Simulation summary

In experiments on BiFeO3 (R3c), the volume is 12.36 Å³/atom (296 K, diffraction).
Q: What does r²SCAN+rVV10 give for rhombohedral BFO (space group R3c)?
A: The volume is 12.3 Å³/atom.

Q: What does DFT-PBEsol give for orthorhombic Ga2MgGeN4 (space group Pmm2)?
A: The volume is 11.6 Å³/atom.